crystal & space group & system & functional & result & experiment \\
\hline
orthorhombic ZrAsTe & Immm & (011) slab & r2SCAN+rVV10 & work function Φ 5.07 eV & - \\
orthorhombic NiRaSi & Pnma & (101) slab, spin polarisation off & r2SCAN & surface energy σ 0.51 J/m^2 & - \\
Si with 1 Cu, 2 H and 1 extra Si added (charge state +1, configuration 165933) & - & - & PBEsol & total energy change from the initial state -1.89 eV & - \\
NaAgCrO5 & C2/c & - & r2SCAN+U & mass density 4.12 g/cm^3; DOS at the Fermi level 0.154 per eV per atom & - \\
tetragonal MgTl2Cl4 & I4/mmm & - & r2SCAN & mean atomic volume 27.9 Å3/atom & - \\
tetragonal InNi6Sb & P4/mmm & - & r2SCAN & E_f -0.08 eV per atom & - \\
hexagonal ReTiP & P-62m & - & r2SCAN & mass density 10.63 g/cm^3; energy relative to competing phases 25 meV/atom; atomization energy per atom 6.09 eV per atom; DOS at the Fermi level 0.69 per eV per atom & - \\
orthorhombic MgLiN & Fddd & - & r2SCAN+rVV10 & total magnetic moment per atom 0.00 μB per atom & - \\
trigonal BiLa2I2 & P-3m1 & - & rev-vdW-DF2 & mean atomic volume 39.8 Å3/atom & - \\
orthorhombic Ga2BaSiTe6 & I222 & (110) slab & r2SCAN+rVV10 & E_vac − E_VBM 5.46 eV & - \\
tetragonal Al8Cu4Nb & I4/mmm & - & r2SCAN & mean atomic volume 14.1 Å3/atom & - \\
monoclinic Cu2SiSe3 & Cc & (010) slab & r2SCAN+rVV10 & E_vac − E_VBM (semilocal DFT) 5.03 eV; semi-local DFT electron affinity (EA) 4.31 eV & - \\
carbon-doped GaP with a dopant concentration of 10^18.1 cm⁻³, annealed at 500 °C after growth at 1000 °C, an anion share of 0.2 and a hydrogen pressure of 10^−2 bar & - & - & r2SCAN & common logarithm of the number of holes per cubic centimeter 18.00; acceptor transition level relative to the VBM 0.0392 eV; common logarithm of the compensating charge per cubic centimetre 12.82; supersaturation Δμ 0.572 eV & - \\
Pd6Ga2P & P-62m & (11-21) surface & RPBE & RPBE-calculated carbon adsorption energy ΔE_C* 3.08 eV; RPBE adsorption energy of CH3 0.79 eV; RPBE ΔΔE_ads (C − CH3) 2.29 eV & - \\
trigonal Au2LaBaGe2 & P-3m1 & (0001) slab & PBE & surface energy σ 0.71 J/m^2 & - \\
orthorhombic MoAs2 & Cmc21 & - & r2SCAN & mean atomic volume 17.1 Å3/atom & MoAs2 (C2): volume 16.77 Å³/atom (diffraction) \\